Task: estimate the revPBE result for wurtzite InP (+4.5% strain applied along the [0001] axis) (remark: without LO-TO splitting).
Answer: ω_max(Γ) 286 cm^-1
In the lab, unstrained InP (zinc blende, F-43m) shows a highest zone-centre phonon of 302 cm⁻¹ (confocal micro-Raman).

Q: What does PBEsol give for NbP [I41md] ((001) biaxial strain, ε = -2%) (remark: without LO-TO splitting)?
A: The ω_max(Γ) is 396 cm^-1.
Measurements on unstrained NbP (non-centrosymmetric body-centred tetragonal (NbAs type), I41md) find a highest zone-centre phonon of 389.2 cm⁻¹ (single crystal, 300 K, polarized micro-Raman).

Task: estimate the GFN1-xTB (tight binding) result for dhcp Pd (remark: without LO-TO splitting).
Answer: ω_max(Γ) 189 cm^-1

Q: What does MACE-MPA-0 (machine-learned potential) give for SnHfO4 [Cmmm] (remark: without LO-TO splitting)?
A: The ω_max(Γ) is 732 cm^-1.